Calculated properties

- cubic K2ReBr6 (Fm-3m, cubic), same cell size and shape as K2ReCl6: r2SCAN isotropic Poisson ratio (VRH) 0.330, polycrystalline longitudinal sound velocity 3.638 km s⁻¹, polycrystalline transverse sound velocity 1.833 km s⁻¹, Debye temperature derived from elastic moduli 205.1 K
- B2 CoAl (Pm-3m, cubic): LDA isotropic Poisson ratio (VRH) 0.252, polycrystalline longitudinal sound velocity 7.562 km s⁻¹, polycrystalline transverse sound velocity 4.355 km s⁻¹, Debye temperature derived from elastic moduli 648.2 K [observed: Debye temperature 630 K (calorimetric, adiabatic low-temperature calorimetry)]
- cubic ZrCd2 (Fd-3m, cubic), same cell size and shape as ZrZn2: PBEsol isotropic Poisson ratio (VRH) 0.340, polycrystalline longitudinal sound velocity 6.274 km s⁻¹, polycrystalline transverse sound velocity 3.091 km s⁻¹, Debye temperature derived from elastic moduli 409.1 K
- rock-salt PbS, initial structure: rock salt: r2SCAN isotropic Poisson ratio (VRH) 0.267, polycrystalline longitudinal sound velocity 3.743 km s⁻¹, polycrystalline transverse sound velocity 2.112 km s⁻¹, Debye temperature derived from elastic moduli 234.8 K [observed: Poisson's ratio 0.27 (cubic, polycrystal, 293 K), longitudinal speed of sound 3450 m/s (300 K, ultrasonic pulse-echo), transverse speed of sound 1910 m/s (NaCl type), Debye temperature 228 K]
- CsCl-type CsI: PBE isotropic Poisson ratio (VRH) 0.270, polycrystalline longitudinal sound velocity 2.376 km s⁻¹, polycrystalline transverse sound velocity 1.335 km s⁻¹, Debye temperature derived from elastic moduli 122.0 K [observed: Poisson's ratio 0.26 (CsCl type), longitudinal speed of sound 2.225 km/s (CsCl type, 286 K, Hill average from single-crystal constants, ultrasonic pulse), transverse speed of sound 1.276 km/s (CsCl type, 286 K, Hill average of single-crystal elastic constants, ultrasonic pulse), Debye temperature 125.6 K (from elastic constants, elastic constants at 4.2 K)]
- half-Heusler ScNiBi: LDA isotropic Poisson ratio (VRH) 0.269, polycrystalline longitudinal sound velocity 4.748 km s⁻¹, polycrystalline transverse sound velocity 2.671 km s⁻¹, Debye temperature derived from elastic moduli 331.8 K
- zinc-blende CdS: LAK isotropic Poisson ratio (VRH) 0.387, polycrystalline longitudinal sound velocity 4.128 km s⁻¹, polycrystalline transverse sound velocity 1.771 km s⁻¹, Debye temperature derived from elastic moduli 199.7 K [observed: CdS (P63mc): longitudinal speed of sound 4.25 km/s (single crystal, low temperature, resonant Brillouin scattering), Debye temperature 215 K (from elastic constants, low-temperature limit, T = 0); CdS (hexagonal, P63mc): Poisson's ratio 0.38 (polycrystal, 293 K); CdS (hexagonal, point group 6mm, P63mc): transverse speed of sound 1800 m/s (single crystal, shear mode)]
- diamond cubic Si (Fd-3m): LDA isotropic Poisson ratio (VRH) 0.223, calculated Vickers hardness (empirical relation) 9.950 GPa, polycrystalline longitudinal sound velocity 8.801 km s⁻¹, polycrystalline transverse sound velocity 5.258 km s⁻¹, Debye temperature derived from elastic moduli 642.9 K [observed: Poisson's ratio 0.223 (isotropic aggregate from single-crystal data), Knoop hardness 11.28 GPa (cubic, 298 K), longitudinal speed of sound 8.4 km/s (298 K), transverse speed of sound 5.34 km/s, Debye temperature 640 K (bulk value)]
- SnSrTi2O6 (Fm-3m): LDA isotropic Poisson ratio (VRH) 0.270, polycrystalline longitudinal sound velocity 7.835 km s⁻¹, polycrystalline transverse sound velocity 4.400 km s⁻¹, Debye temperature derived from elastic moduli 644.8 K
- cubic Laves phase SrAl2: PBEsol+D3(BJ) isotropic Poisson ratio (VRH) 0.192, polycrystalline longitudinal sound velocity 5.681 km s⁻¹, polycrystalline transverse sound velocity 3.507 km s⁻¹, Debye temperature derived from elastic moduli 411.3 K
- zinc-blende GaN: r2SCAN+rVV10 isotropic Poisson ratio (VRH) 0.284, calculated Vickers hardness (empirical relation) 14.81 GPa, polycrystalline longitudinal sound velocity 7.295 km s⁻¹, polycrystalline transverse sound velocity 4.004 km s⁻¹, Debye temperature derived from elastic moduli 591.1 K [observed: Knoop hardness 1830 kgf/mm² (zincblende); GaN (P63mc): Poisson's ratio 0.23 (biaxial strain, survey of literature data, x-ray lattice strain), transverse speed of sound 4.44 km/s (from the single-crystal elastic constants), Debye temperature 600 K (298 K); GaN (wurtzite, P63mc): longitudinal speed of sound 8 km/s]
- marshite (CuI): PBE isotropic Poisson ratio (VRH) 0.334, polycrystalline longitudinal sound velocity 3.227 km s⁻¹, polycrystalline transverse sound velocity 1.610 km s⁻¹, Debye temperature derived from elastic moduli 176.1 K [observed: longitudinal speed of sound 2.797 km/s (zincblende, single crystal, 300 K, Hill average of single-crystal constants, ultrasonic pulse), Debye temperature 168 K (polycrystal, calorimetric, adiabatic calorimetry from 5 K)]
- cubic As2O3: rev-vdW-DF2 isotropic Poisson ratio (VRH) 0.193, polycrystalline longitudinal sound velocity 2.684 km s⁻¹, polycrystalline transverse sound velocity 1.655 km s⁻¹, Debye temperature derived from elastic moduli 214.3 K [observed: As2O3 (amorphous): Poisson's ratio 0.32; As2O3 (phase not stated): Debye temperature 140 K (calorimetric)]
- B1 MgSe: PBE isotropic Poisson ratio (VRH) 0.222, polycrystalline longitudinal sound velocity 5.315 km s⁻¹, polycrystalline transverse sound velocity 3.178 km s⁻¹, Debye temperature derived from elastic moduli 380.1 K
- AlSb (Pa-3): r2SCAN+D3(BJ) isotropic Poisson ratio (VRH) 0.230, calculated Vickers hardness (empirical relation) 5.670 GPa, polycrystalline longitudinal sound velocity 4.802 km s⁻¹, polycrystalline transverse sound velocity 2.844 km s⁻¹, Debye temperature derived from elastic moduli 314.2 K [observed: AlSb (F-43m): Poisson's ratio 0.268 (isotropic average of measured elastic constants), Knoop hardness 4 GPa, longitudinal speed of sound 4.85 km/s (298 K), transverse speed of sound 2.84 km/s; AlSb (zincblende, F-43m): Debye temperature 292 K (300 K)]
- cubic perovskite PbSnO3 (Pm-3m, cubic): rVV10 isotropic Poisson ratio (VRH) 0.269, polycrystalline longitudinal sound velocity 5.433 km s⁻¹, polycrystalline transverse sound velocity 3.053 km s⁻¹, Debye temperature derived from elastic moduli 418.2 K
- cubic HfAl2 (Fd-3m, cubic): PBEsol isotropic Poisson ratio (VRH) 0.189, polycrystalline longitudinal sound velocity 5.820 km s⁻¹, polycrystalline transverse sound velocity 3.604 km s⁻¹, Debye temperature derived from elastic moduli 459.9 K
- LuB6 (Pm-3m): BLYP isotropic Poisson ratio (VRH) 0.339
- cubic Cs2WI6 (Fm-3m, cubic): r2SCAN isotropic Poisson ratio (VRH) 0.280, polycrystalline longitudinal sound velocity 1.894 km s⁻¹, polycrystalline transverse sound velocity 1.046 km s⁻¹, Debye temperature derived from elastic moduli 99.24 K
- KNbO3 (Pm-3m): PBEsol isotropic Poisson ratio (VRH) 0.239, polycrystalline longitudinal sound velocity 8.627 km s⁻¹, polycrystalline transverse sound velocity 5.050 km s⁻¹, Debye temperature derived from elastic moduli 715.2 K
- cubic KLaTi2O6 (Fm-3m, cubic), same cell size and shape as KLaHf2O6: r2SCAN isotropic Poisson ratio (VRH) 0.190, polycrystalline longitudinal sound velocity 6.493 km s⁻¹, polycrystalline transverse sound velocity 4.016 km s⁻¹, Debye temperature derived from elastic moduli 548.8 K
- cubic K2TaSbO6 (Fm-3m, cubic): r2SCAN isotropic Poisson ratio (VRH) 0.221, polycrystalline longitudinal sound velocity 7.639 km s⁻¹, polycrystalline transverse sound velocity 4.572 km s⁻¹, Debye temperature derived from elastic moduli 648.2 K
- cubic Ca2FeH6 (Fm-3m, cubic), same cell size and shape as Ca2OsH6: PBE isotropic Poisson ratio (VRH) 0.164, polycrystalline longitudinal sound velocity 5.952 km s⁻¹, polycrystalline transverse sound velocity 3.774 km s⁻¹, Debye temperature derived from elastic moduli 563.0 K
- zinc-blende AlP (F-43m, cubic): r2SCAN+D4 isotropic Poisson ratio (VRH) 0.264, calculated Vickers hardness (empirical relation) 7.867 GPa, polycrystalline longitudinal sound velocity 8.275 km s⁻¹, polycrystalline transverse sound velocity 4.688 km s⁻¹, Debye temperature derived from elastic moduli 569.0 K [observed: microindentation hardness 5.5 GPa, Debye temperature 687 K (300 K)]